Task: estimate the PET-OMat-S (machine-learned potential) result for MgCrIn4Se8 in R3m, #160.
Answer: lowest Γ-point phonon frequency excluding acoustic modes (imaginary reported as negative) 35.55 cm^-1

Task: estimate the DFT-HSE06 result for scandium trifluoride in Pm-3m, #221.
Answer: theoretical energy band gap 8.78 eV

Task: estimate the DFT-PBEsol result for MgHg2S3 in Cc (remark: doubtful: it relaxed to a cell whose proportions differ from the given one's by over 8%).
Answer: ΔHf -0.60 eV/atom

Task: estimate the CHGNet 0.3.0 (machine-learned potential) result for a sheet of HfZrS2Te2 (+1.5% uniaxial strain in its plane, at right angles to a shortest lattice vector, other dimensions held) (remark: without LO-TO splitting).
Answer: highest-frequency Γ mode without LO–TO splitting 238 cm^-1

Task: estimate the PBEsol+D3(BJ) result for GaAl2P3 in P3m1, #156 (+1.6% [0001] uniaxial strain) (remark: without LO-TO splitting).
Answer: highest-frequency Γ mode without LO–TO splitting 446 cm^-1

Task: estimate the DFT-HSE06 result for Y2CrAlO6 in P4/mmm, #123 (remark: not the ground state).
Answer: magnetic moment 0.30 μB/atom

Q: What does rVV10 give for C8H7Cl4N2O2 in P21/m, #11 (under 3 GPa)?
A: The V/N is 10.5 A^3/atom.
In experiments on C8H7Cl4N2O2 (P21/m) at ambient pressure, the volume is 11.99 Å³/atom (100 K, diffraction).

Q: What does DFT-r2SCAN give for AuCuIn2Pb4 in P3m1?
A: The calculated density is 10.13 g/cm³, the average distance from each atom to its closest neighbor is 2.843 Å, the lattice parameter a is 4.682 Å, the cell length c is 11.38 Å and the average distance from the Pb site to the atoms in its nearest-neighbour shell is 3.045 Å.

Task: estimate the DFT-HSE06 result for monoclinic ZrO2 in P21/c.
Answer: theoretical Eg (direct) 5.343 eV
In the lab, it shows a smallest direct gap of 5.3 eV (monoclinic, electron energy loss spectroscopy).

Task: estimate the DFT-r2SCAN result for HfZr3Mo2Si4 in Amm2 (+2% biaxial strain in the (001) plane).
Answer: average DOS within approximately ±0.2 eV of the Fermi level 0.351 states/eV per atom, strain-induced change in total energy 13.74 meV atom⁻¹ and average of the two in-plane principal stresses (tension taken as positive) 6.234 GPa

Q: What does optPBE-vdW give for Ru2NiAl in Fm-3m, #225?
A: The ΔHf is -0.18 eV/atom.

Q: What does DFT-HSE06 give for Zr2Rh2GaAl in P-6m2, #187?
A: The V/N is 16.4 A^3/atom.

Q: What does DFT-r2SCAN give for MgCdHg2Se4 in R3m, #160 (R3m-ordered, unlike-pair fraction 40%)?
A: The energy relative to the R3m ordering with 20% unlike pairs is 0.821 meV atom⁻¹.

Task: estimate the GFN1-xTB (tight binding) result for B7NP6 in I-4m2, #119 (+3% (001) biaxial strain, out-of-plane dimension fixed).
Answer: directionally averaged hole effective mass (harmonic mean) 0.291 m0, strain-induced change in total energy 24.85 meV atom⁻¹ and average of the two in-plane principal stresses (tension taken as positive) 11.38 GPa

Task: estimate the BEEF-vdW result for Al2SiO in I-42d, #122.
Answer: ΔHf -0.90 eV/atom

Task: estimate the DFT-PBEsol result for Co6PtGe4 in P3m1 (+3% biaxial strain in the (0001) plane).
Answer: lattice parameter a 4.068 Å, cell length c 10.05 Å, calculated density 9.676 g/cm³, average distance from each atom to its closest neighbor 2.359 Å, shortest Co–neighbor distance in the first coordination shell 2.308 Å and d_max from Co to its first coordination shell 2.785 Å